Compound, Symmetry, Functional, Result, measured
KEu(SO4)F, P-1, DFT-r2SCAN, energy above the convex hull 68 meV atom⁻¹; cohesive energy per atom 4.78 eV per atom; crystal density 4.18 g/cm3, -
K3CaZn2F9, P-3m1, DFT-r2SCAN, ab-plane hole mass 3.1 mₑ; hole effective mass along c 3.8 mₑ, -
BiS2, C2/m, DFT-HSE06, calculated energy gap 1.69 eV, "optical gap = 1.1 eV (at an unstated temperature, by UV-Vis-NIR spectroscopy)"
ScGaTe3, Pnma, r2SCAN+rVV10, calculated energy gap 0.89 eV, -
PtSeS, R-3m, r2SCAN+rVV10, calculated volume deformation potential of the minimum direct band gap 3.44 eV; B 27.3 GPa, -
YbNi2Ge2, I4/mmm, DFT-r2SCAN, bulk elastic modulus 112 GPa, -
Sc4PtAu3, Pmmm, DFT-r2SCAN, elastic constant C44 29.0 GPa; elastic constant C55 53.8 GPa; elastic constant C66 53.2 GPa, -
YGaSn2, I4/mmm, DFT-r2SCAN, cell volume per atom 23.6 Å³ per atom, -